First-principles data

Calculations on Sc3InN4 in Fmmm with PBE yield a V/N of 11.9 Å³ per atom. With PET-OMAD-S (machine-learned potential), we obtain for BaSrZr2O6 in Fm-3m, no. 225 a V/N of 14.4 Å³ per atom. Calculations on BN in P-6m2 (+3% uniaxial strain along [11-20]) with rev-vdW-DF2 yield a strain energy Es of 19.71 meV atom⁻¹ and a σ_uniaxial (tensile > 0) of 23.58 GPa. Calculations on Sn3S2Se4 in C2/m, no. 12 (+1.5% biaxial strain parallel to (100)) with PBE+D3(BJ) yield a V/N of 24.9 Å³ per atom. With PBE, we obtain for Ba2YNbO6 in Fm-3m, no. 225 (-0.75% biaxial strain parallel to (110)) (remark: without LO-TO splitting) a highest optical phonon frequency at Γ of 786 1/cm. Experiment gives unstrained Ba2YNbO6 (Fm-3m) a highest zone-centre phonon of 806 cm⁻¹ (powder, Raman). Calculations on a sheet of TaMoSe4 with PBEsol yield a D(E) averaged from about 0.2 eV below to about 0.2 eV above EF of 0.603 states/eV per atom. Calculations on beta-ZrNCl (-1.5% biaxial strain parallel to (0001)) with r²SCAN+D3(BJ) yield a perpendicular strain ε⊥ along the (0001) normal of 1.111 %. With PBE+D3(BJ), we obtain for WMoSe2Te2 in P2_1/m, no. 11 (-1.6% biaxial strain parallel to (001)) a D(E) averaged from about 0.4 eV below to about 0.4 eV above EF of 0.308 states/eV per atom, a strain energy Es of 6.524 meV atom⁻¹ and a mean biaxial stress (tension positive) of -2.878 GPa. Calculations on CrPCl in P-6m2, no. 187 (at p = 2 GPa) with rev-vdW-DF2 yield a ΔV/V of -5.553 %. With PBEsol, we obtain for Al2PSb in R3m, no. 160 (+0.8% biaxial strain parallel to (0001)) a perpendicular strain ε⊥ along the (0001) normal of -0.439 %. With PBE, we obtain for In2B3N3P2 in Cm, no. 8 (at p = 5 GPa) a unit-cell parameter a of 9.897 angstrom, a unit cell dimension b of 3.206 angstrom, a lattice constant c of 7.885 angstrom, a mass density of 5.276 g cm⁻³ and an average nearest-neighbor distance of 1.754 angstrom. With LDA, we obtain for W3Re in P4/mmm, no. 123 a D(E) averaged from about 0.2 eV below to about 0.2 eV above EF of 0.662 states/eV per atom and a ⟨vF⟩ of 5.528 10⁵ m/s. Calculations on a free-standing 2D crystal of Cd2ZnCl6 (biaxial strain ε∥ = +3.6%) with LDA yield a calculated E_gap of 3.92 eV. With MACE-MPA-0 (machine-learned potential), we obtain for Pd3Ag3Sn2 in Pmm2, no. 25 a bulk modulus B of 91 GPa. With PBE, we obtain for Sr2YRuO6 in R-3, no. 148 a largest single-site spin moment (m_max) of 1.983 μ_B. In experiments on Sr2YRuO6 (ordered perovskite), the ordered moment is 1.85 μB (for Ru, bulk, Type I antiferromagnetic). With PBE+U, we obtain for ZnV2O4 in I4_1/a, no. 88 a unit-cell parameter a of 6.091 angstrom and a lattice constant c of 8.485 angstrom.